How well do first-principles methods describe PrMgPt (P-62m)?

### Volume
| source | value | notes |
|---|---|---|
| r2SCAN | 22.94 Å³/atom | calculated |
| expt. | 22.48 Å³/atom | diffraction |